Calculated properties

Zn3As2S2Cl8 (space group C2/m), pressure: 2 GPa
functional: HSE06@PBE
calculated smallest direct gap: 3.602 eV

FeMn3Si4 (space group R3)
functional: GGA-PBEsol
volume: 11.0 Å³/atom

ZnK4P2 (space group R-3m)
functional: GGA-PBEsol
density: 2.021 g/cm³
mean distance to the nearest neighbour: 2.811 Å
lattice constant a: 5.580 Å
lattice constant c: 25.94 Å
mean distance from the Zn site to its 2 nearest neighbours: 2.197 Å
expt.: a = 5.664, c = 26.101 Å (diffraction)

ordered PbZr0.5Ti0.5O3 (space group P4/mmm)
functional: r²SCAN+rVV10
lowest optical phonon at the zone centre (negative if imaginary): -187.2 cm⁻¹

ZnAgAs (space group F-43m)
functional: SevenNet-l3i5 (machine-learned potential)
longitudinal speed of sound in a polycrystal: 3.331 km/s
transverse speed of sound in a polycrystal: 0.941 km/s
elastic Debye temperature: 117.1 K

InSbSeTe2, 2D sheet, biaxial strain ε∥ = +6%
functional: HSE06@PBE
calculated band gap: 0.70 eV

Hf3ZrO8 (space group Pmm2), -1% uniaxial strain along [001]
functional: GGA-PBEsol
mean electron mass: 0.76 m_e

ordered InGa0.5Al0.5S3 (space group P-6m2)
functional: HSE06@PBE
calculated band gap: 1.02 eV

Hf3SrBa2O9 (space group Pmm2)
functional: r²SCAN
remark: doubtful
energy of formation: -3.64 eV/atom

LiRhAl2 (space group Fm-3m)
functional: GGA-PBE
volume: 13.7 Å³/atom
expt.: volume = 13.35 Å³/atom (diffraction)

ordered CdS0.5Se0.5 (space group P3m1), +3% axial strain in the [0001] direction
functional: GGA-PBE
volume: 28.3 Å³/atom

TiNb2Si6 (space group C222)
functional: GGA-PBEsol
calculated band gap: 0.00 eV